Simulation summary

compound & space group & system & method & remark & result & expt. \\
\hline
Mn2 Pd9 Zr1 & P4/mmm, No. 123 & - & OFR2 & - & density of states N(E) averaged over approximately E$_F$ ± 0.4 eV 0.705 states/eV per atom; spin polarization P close to the Fermi level 4.64 %; maximum spin magnetic moment on a single atom 3.948 μB & - \\
Pt3 Se10 Sn1 Zr1 & P3m1, No. 156 & - & DFT-LDA & - & density of states N(E) averaged over approximately E$_F$ ± 0.4 eV 0.200 states/eV per atom & - \\
Hf3 Mn1 Sc3 Se1 Te1 & P$\bar{6}$, No. 174 & ISPIN = 1 & WC & - & density of states N(E) averaged over approximately E$_F$ ± 0.4 eV 0.987 states/eV per atom & - \\
Cu1 La1 S3 & R$\bar{3}$c, No. 167 & - & v2-sregTM & - & density of states N(E) averaged over approximately E$_F$ ± 0.4 eV 0.406 states/eV per atom & - \\
Al8 As1 N2 P4 Sb1 & Fmm2, No. 42 & +4.5% strain applied along the [001] axis & GGA-PBEsol & - & density of states N(E) averaged over approximately E$_F$ ± 0.4 eV 0.100 states/eV per atom; strain energy 7.413 meV/atom; σ (uniaxial, tension positive) 2.935 GPa & - \\
Al1 Co7 Nb3 Ti1 & R3m, No. 160 & - & GGA-PBEsol & - & density of states N(E) averaged over approximately E$_F$ ± 0.4 eV 1.346 states/eV per atom; spin polarization P close to the Fermi level -3.00 % & - \\
Hf6Co4Cu5Au & Amm2 & -0.8% uniaxial strain along [001] & GGA-PBEsol & - & density of states N(E) averaged over approximately E$_F$ ± 0.4 eV 0.738 states/eV per atom; strain energy 0.424 meV/atom; σ (uniaxial, tension positive) -1.134 GPa & - \\
Mn4 Pb1 Sc4 Si3 & I4mm, No. 107 & FM spin arrangement & r²SCAN & - & density of states N(E) averaged over approximately E$_F$ ± 0.4 eV 0.618 states/eV per atom; spin polarization P close to the Fermi level -3.07 %; maximum spin magnetic moment on a single atom 2.596 μB & - \\
ordered LaLiSi$_{0.25}$Ge$_{0.75}$ & C2, No. 5 & at the lattice parameters of La$_4$Zn$_4$SiGe$_3$ & HSE & - & density of states N(E) averaged over approximately E$_F$ ± 0.4 eV 0.680 states/eV per atom & - \\
LiO2 & Pa-3 & - & DFT-LDA & - & density of states N(E) averaged over approximately E$_F$ ± 0.4 eV 1.169 states/eV per atom & - \\
MgZrCuRh & P-42m & - & GGA-PBEsol & - & density of states N(E) averaged over approximately E$_F$ ± 0.4 eV 0.619 states/eV per atom; Voigt–Reuss–Hill shear modulus 41.97 GPa; isotropic Young's modulus in the Voigt–Reuss–Hill (VRH) scheme 113.1 GPa; elastic constant C$_{11}$ 160.2 GPa; elastic constant C$_{12}$ 109.6 GPa; elastic constant C$_{13}$ 101.8 GPa & - \\
Hf3 S2 Se1 Ta1 Te5 & Pm, No. 6 & -3% equibiaxial strain in (010) & MS-B86bl & - & density of states N(E) averaged over approximately E$_F$ ± 0.4 eV 0.382 states/eV per atom & - \\
Ni1 Pt1 Ru4 & Pm, No. 6 & - & HSE & - & density of states N(E) averaged over approximately E$_F$ ± 0.4 eV 0.801 states/eV per atom & - \\
Sn4SbAs2 & Fmm2 & - & DFT-LDA & - & density of states N(E) averaged over approximately E$_F$ ± 0.4 eV 0.363 states/eV per atom & - \\
S2 Sc4 Te1 & Cmcm, No. 63 & +1.5% equibiaxial strain in (010) & GGA-PBEsol & - & density of states N(E) averaged over approximately E$_F$ ± 0.4 eV 0.604 states/eV per atom; strain energy 2.747 meV/atom; ⟨σ$_∥$⟩ (tension positive) 1.505 GPa & - \\
V4SeTe7 & P3m1 & on the lattice of Mo4SeTe7 & DFT-LDA & - & density of states N(E) averaged over approximately E$_F$ ± 0.4 eV 0.749 states/eV per atom; spin polarization P close to the Fermi level -7.50 %; maximum spin magnetic moment on a single atom 0.711 μB & - \\
Co5 Cu1 Ti6 & Cmmm, No. 65 & at the lattice parameters of Co$_5$CuAl$_6$ & BLYP & - & density of states N(E) averaged over approximately E$_F$ ± 0.4 eV 1.113 states/eV per atom & - \\
Co2 Mn1 Zn1 & R$\bar{3}$m, No. 166 & - & GGA-PBEsol & not the ground state; doubtful & density of states N(E) averaged over approximately E$_F$ ± 0.4 eV 0.985 states/eV per atom; maximum spin magnetic moment on a single atom 2.723 μB & - \\
ordered NbMo$_{0.5}$W$_{0.5}$Se$_4$ & Pm, No. 6 & - & MVS & - & density of states N(E) averaged over approximately E$_F$ ± 0.4 eV 0.371 states/eV per atom & - \\
ordered Mo$_{0.5}$W$_{0.5}$Cr$_2$ & Pmma, No. 51 & - & r²SCAN & - & density of states N(E) averaged over approximately E$_F$ ± 0.4 eV 1.210 states/eV per atom & - \\
Hf3TiRh4As4 & Pm & on the lattice of Hf3TiRh4Si4 & GGA-PBEsol & doubtful: the average over energy may be far from the value at the Fermi level itself, and can even change the other way & density of states N(E) averaged over approximately E$_F$ ± 0.4 eV 0.309 states/eV per atom & - \\
Al1 Co2 V1 & P4/mmm, No. 123 & - & r²SCAN & - & density of states N(E) averaged over approximately E$_F$ ± 0.4 eV 0.518 states/eV per atom; spin polarization P close to the Fermi level 88.20 %; maximum spin magnetic moment on a single atom 1.039 μB & Al1 Co2 V1 (Fm-3m): ordered moment 0.92 μB (for Co) \\
F6 Hg1 Pb1 & P$\bar{3}$, No. 147 & - & r²SCAN & - & density of states N(E) averaged over approximately E$_F$ ± 0.4 eV 0.155 states/eV per atom & - \\
Co2 Fe8 Mn1 Ni1 & Pmm2, No. 25 & at the lattice parameters of MnFe$_8$Pt$_2$Ni & r²SCAN & - & density of states N(E) averaged over approximately E$_F$ ± 0.4 eV 0.848 states/eV per atom; spin polarization P close to the Fermi level -64.92 %; maximum spin magnetic moment on a single atom 3.409 μB & - \\
Ag13 In3 & Amm2, No. 38 & +2% strain applied along the [100] axis & BEEF-vdW & - & density of states N(E) averaged over approximately E$_F$ ± 0.4 eV 0.311 states/eV per atom; strain energy 0.744 meV/atom; σ (uniaxial, tension positive) 0.471 GPa & - \\
NbMoC2 & P-6 & - & r2SCAN+D3(BJ)-ATM & doubtful: the average over energy may be far from the value at the Fermi level itself, and can even change the other way & density of states N(E) averaged over approximately E$_F$ ± 0.4 eV 0.544 states/eV per atom & - \\
Hg8 Mn3 Nb1 & P3m1, No. 156 & under 10 GPa pressure & SOGGA & - & density of states N(E) averaged over approximately E$_F$ ± 0.4 eV 0.546 states/eV per atom; spin polarization P close to the Fermi level -22.93 %; maximum spin magnetic moment on a single atom 4.007 μB & - \\
Ca1 Cu4 Mg1 Sb4 Sr2 & C2/m, No. 12 & biaxially strained by +1% in the (001) plane, cell otherwise fixed & r²SCAN & - & density of states N(E) averaged over approximately E$_F$ ± 0.4 eV 0.087 states/eV per atom; strain energy 1.942 meV/atom; ⟨σ$_∥$⟩ (tension positive) 1.282 GPa & - \\
Pd2Mn & Pnma & - & GGA-PBEsol & not the ground state; doubtful: the average over energy may be far from the value at the Fermi level itself, and can even change the other way & density of states N(E) averaged over approximately E$_F$ ± 0.4 eV 0.679 states/eV per atom & - \\
La5ScSb6 & C2/m & - & mBEEF & - & density of states N(E) averaged over approximately E$_F$ ± 0.4 eV 0.132 states/eV per atom & - \\
MgIrAgIn & P-42m & - & GGA-PBEsol & - & density of states N(E) averaged over approximately E$_F$ ± 0.4 eV 0.349 states/eV per atom; relative energy vs. F$\bar{4}$3m ordering -5.068 meV/atom & - \\
Al8 Au1 Ga4 La2 Pt1 & I4/mmm, No. 139 & - & DFT-LDA & - & density of states N(E) averaged over approximately E$_F$ ± 0.4 eV 0.246 states/eV per atom & - \\